BEEF-vdW predicts that the Nb-Co-Al compound Nb2Co4Al3 (No. 164) has a density of states within about 0.2 eV of the Fermi level of 0.606 states/eV per atom, a spin polarisation near the Fermi level of 32.48 % and a largest spin moment on one atom of 0.976 μB.
HSE06 hybrid DFT gives Sr2AlNbO6 (strontium aluminum niobium oxide) (No. 225) (+2.4% uniaxial strain along [111]) a calculated smallest direct gap of 4.510 eV, an energy relative to the unstrained cell of 6.418 meV/atom and a uniaxial stress, positive in tension of 7.244 GPa.
r2SCAN meta-GGA gives Ag6O6Se (No. 148) (-1% biaxial strain in the (11-20) plane) a volume of 13.6 Å³/atom.
PBEsol+D3(BJ) gives As4BeMgPbSn (No. 1) (remark: doubtful: it includes the strain energy of another functional's geometry) a formation energy of -0.06 eV/atom.
r2SCAN meta-GGA predicts that the Ti-Nb-Pb compound TiNb2Pb (No. 131) has a magnetic moment of 0.33 μB/atom.
DFT (PBEsol) predicts that ZnTe (zinc telluride) (No. 186) (+2% biaxial strain in the (0001) plane, other dimensions held) has a calculated band gap of 1.09 eV. Measurements on unstrained ZnTe (F-43m) find a band gap of 2.26 eV (298 K).
DFT-LDA predicts that Ta4AlSn (I422) has a formation energy of 0.06 eV/atom.
PBEsol+DMFT predicts that Ni2MoTe6 (nickel molybdenum telluride) (No. 12) (remark: not the ground state) has a largest instantaneous moment of a d shell of 2.314 μB.
LAK predicts that LaAg2Pb2 (I4/mmm) (remark: doubtful: it includes the strain energy of another functional's geometry) has a formation energy of -0.17 eV/atom.
DFT-LDA predicts that Ta2MoSi2 (tantalum molybdenum silicide) (No. 127) has a formation energy of -0.53 eV/atom.
r2SCAN meta-GGA gives InGa2 (I4/mmm) (+3% uniaxial strain along [100]) (remark: doubtful: the k-mesh, or the interpolation on it, may be too coarse) a density of states within about 0.2 eV of the Fermi level of 0.370 states/eV per atom, a mean Fermi velocity of 12.45 10⁵ m/s, an energy relative to the unstrained cell of 2.694 meV/atom and a uniaxial stress, positive in tension of 0.791 GPa.
MACE-MPA-0 (machine-learned potential) predicts that Ca2RuCu3O6 (C2/m) has a bulk modulus of 89 GPa.
r2SCAN+rVV10 predicts that CsLaSn2O6 (cesium lanthanum tin oxide) (No. 123) (-1% uniaxial strain along [001]) (remark: doubtful) has a hole mass (harmonic mean over directions) of 2.155 m_e.
HSE06 hybrid DFT gives As3Be2BiSi2 (No. 5) a calculated band gap of 1.09 eV.
r2SCAN-L gives the Ti-Mo-Al compound Ti5Mo4Al (No. 123) (remark: doubtful: it includes the strain energy of another functional's geometry) a formation energy of -0.15 eV/atom.
PET-OMAD-S (machine-learned potential) predicts that the Pd-Cd compound Pd4Cd3 (No. 148) has a lowest optical phonon at the zone centre (negative if imaginary) of 50.37 cm⁻¹.
vdW-DF3-opt1 gives NbF4 (I4/mmm) (+3% biaxial strain in the (001) plane, other dimensions held) a calculated band gap of 0.00 eV.
TASK predicts that Sr3TiFe2O9 (strontium titanium iron oxide) (No. 123) (-0.8% uniaxial strain along [110]) has a density of states within about 0.4 eV of the Fermi level of 0.112 states/eV per atom, a spin polarisation near the Fermi level of 41.75 % and a largest spin moment on one atom of 3.610 μB.
DFT (PBEsol) predicts that the Co-Ag-Cu compound Co2Ag2Cu3 (No. 160) (at 3 GPa) has a largest spin moment on one atom of 1.643 μB.
GFN1-xTB (tight binding) gives InBi4Se7 (indium bismuth selenide) (No. 164) (-1% biaxial strain in the (0001) plane) a volume of 25.2 Å³/atom.
r2SCAN meta-GGA predicts that TiMoTaC3 (titanium molybdenum tantalum carbide) (No. 156) (-1% uniaxial strain along [0001]) has a volume of 10.5 Å³/atom.
DFT (PBEsol) gives Mn5Co6Ge (manganese cobalt germanide) (No. 71) (-1% uniaxial strain along [001]) a volume of 11.1 Å³/atom.
DFT (PBEsol) predicts that EuCo4P3 (europium cobalt phosphide) (No. 123) has a bulk modulus of 132 GPa.
vdW-DF2 gives chalcopyrite AgAlS2 (I-42d) a volume of 23.1 Å³/atom. Measurements on it find a volume of 20.80 Å³/atom (diffraction).
MGGAC predicts that SrMnCl4 (strontium manganese chloride) (No. 10) (on the lattice of CaMnCl4) has a largest spin moment on one atom of 4.584 μB.
DFT (PBEsol) predicts that Co4PSi3Y2 (No. 99) (spins alternating (001) planes) has a magnetic moment of 0.07 μB/atom.
optPBE-vdW predicts that CoGe2Hf2NiSi2 (No. 1) (P1 order with 50% unlike pairs) has a density of states within about 0.4 eV of the Fermi level of 0.384 states/eV per atom.
r2SCAN+SOC predicts that MgMo5S8 (F-43m) (remark: doubtful: the gap is so narrow that the bands may be inverted) has an electron effective mass of 0.45 m_e.
PET-OMat-S (machine-learned potential) gives the La-Y-Rh-In compound LaYRh2In4 (No. 12) (at 4.5 GPa) a volume of 21.8 Å³/atom.
r2SCAN+rVV10 gives HfNi4S4 (hafnium nickel sulfide) (No. 121) a volume of 16.2 Å³/atom.
MACE-MPA-0 (machine-learned potential) predicts that Ge2MnSSe2 (No. 44) (remark: without LO-TO splitting) has a highest zone-center phonon of 198 cm-1.
DFT (PBEsol) predicts that Ca2BiNbO6 (calcium bismuth niobium oxide) (No. 12) has a calculated smallest direct gap of 2.046 eV.